1. Ti2S in P63/mmc, on the lattice of Hf2S: PBEsol calculated E$_{gap}$ 0.00 eV; vs observed: unstrained Ti2S (Pnnm): band gap = 0 eV (metallic, no gap)
2. trigonal SnGe$_{7}$Si$_{4}$ in P3m1, #156: HISS calculated E$_{gap}$ 0.55 eV
3. MgCd2SeSTe in Cm: OFR2 calculated E$_{gap}$ 1.25 eV
4. Ga2AlB2Sb5 in Cm: HSE06 calculated E$_{gap}$ 0.64 eV
5. MoN2 in P-6m2, +1.5% biaxial strain in the (0001) plane: M11 calculated E$_{gap}$ 4.93 eV
6. tetragonal CdCN$_{2}$ in I-4m2, #119: HISS calculated E$_{gap}$ 3.98 eV
7. HfZr2BC in C2/c: LDA calculated E$_{gap}$ 0.00 eV
8. trigonal MgCa$_{2}$Se$_{3}$ in P-3m1, #164: M08-HX calculated E$_{gap}$ 5.37 eV
9. monoclinic RuKO$_{3}$ in P2$_{1}$/m, #11: PBEsol calculated E$_{gap}$ 0.00 eV
10. orthorhombic In$_{2}$SSe$_{2}$ in Imm2, #44: HSE06 calculated E$_{gap}$ 1.83 eV
11. hexagonal SnTa$_{4}$C$_{2}$P in P-6m2, #187: HSE06 calculated E$_{gap}$ 0.00 eV
12. tetragonal InBa$_{2}$O$_{3}$F in P4/nmm, #129, -1% biaxial strain in the (001) plane: r2SCAN+rVV10 calculated E$_{gap}$ 2.79 eV; vs observed: unstrained InBa2O3F (P4/nmm): band gap = 4.28 eV (powder, diffuse reflectance)